Computed values

Ba4CaGe (space group #8) by DFT-r2SCAN (remark: the magnetic order is undecided) => total magnetic moment per atom 0.1 μB/atom
YTaN (space group #129) by DFT-r2SCAN => crystal density 9.91 g/cm^3, energy above the convex hull of competing phases 27 meV/atom, cohesive energy (E_coh) 6.90 eV atom⁻¹, N(EF) 0.51 per eV per atom
Ba2ZnTeO6 (space group #225) by DFT-HSE06 => computed min. direct gap 2.71 eV, computed Eg^SOC 2.71 eV [lab value: Ba2ZnTeO6 (12-layer polytype, R-3m): band gap 3.52 eV (powder, UV-visible absorption)]
K3Mn5Al2Ge2O18 (space group #1) by DFT-HSE06 => computed min. direct gap 2.57 eV
InGaGe2Te (space group #74), (1 0 3) surface by r2SCAN+rVV10 => γ_surf 0.7 J/m²
Si3B22C4 (space group #1) by DFT-HSE06 => computed min. direct gap 3.30 eV
wurtzite AlSb by r2SCAN+rVV10 => ΔEf -0.2 eV atom⁻¹ [lab value: AlSb (zincblende, F-43m): formation enthalpy -50.2 kJ/mol, or -0.26 eV/atom (300 K)]
PtTiSF6 (space group #2) by r2SCAN+U+rVV10 => ΔEf -2.5 eV atom⁻¹
In2SbTe2 (space group Pm) by r2SCAN+rVV10 => total magnetic moment per atom 0.0 μB/atom
Cs2HgPb (space group #63) by DFT-r2SCAN => mean atomic volume 49 Å3/atom
Ba3LaMo3O12 (space group P-1), (001) surface by r2SCAN+U => γ_surf 0.5 J/m²
Cd2Os2O7 (space group #227), transition: Néel by HSE06 fit to orders => mean-field Néel temperature T_N from HSE06 energy mapping 292 K, Curie–Weiss temperature ΘCW from a spin-model fit to HSE06 energies of magnetic orders -863 K
FeSnSe2O6 (space group #1) by r2SCAN+U+rVV10 => total magnetic moment per atom 0.0 μB/atom
AuGeP (space group Cc) by r2SCAN with spin-orbit coupling => spin splitting at the top of the valence band with the r2SCAN meta-GGA 55 meV, conduction-band-edge spin splitting calculated with r²SCAN 71 meV, valley splitting at the valence band maximum (r2SCAN) 0.000 meV
Cu2AuSn (space group Pmmn), (101) surface by DFT-r2SCAN => workfunction 4.4 eV
Nb3Mn2Ge (space group #141) by DFT-r2SCAN => ΔEf -0.1 eV atom⁻¹
Ti2Mo3Mn6In (space group #71) by DFT-r2SCAN => total magnetic moment per atom 1.0 μB/atom
Al2TiTe5 (space group #2) by r2SCAN+rVV10 => crystal density 4.78 g/cm^3, energy above the convex hull of competing phases 16 meV/atom, cohesive energy (E_coh) 3.74 eV atom⁻¹, N(EF) 0.16 per eV per atom
Mn2Rh2S5 (space group #160) by r2SCAN+rVV10 => mean atomic volume 17 Å3/atom
LiMgGaAlPbBi (space group P21/m) by DFT-r2SCAN => ΔEf -0.2 eV atom⁻¹
Mn3Ni (space group #115) by DFT-r2SCAN => mean atomic volume 13 Å3/atom
Be2C (space group #225) by DFT-r2SCAN => mean atomic volume 7 Å3/atom [lab value: volume 6.77 Å³/atom (diffraction)]
Au2Ga2SiO4 (space group #1) by DFT-r2SCAN => crystal density 8.10 g/cm^3, energy above the convex hull of competing phases 67 meV/atom, cohesive energy (E_coh) 4.92 eV atom⁻¹, N(EF) 0.08 per eV per atom
Li4NbO5 (space group C2/c) by DFT-HSE06 => computed min. direct gap 2.71 eV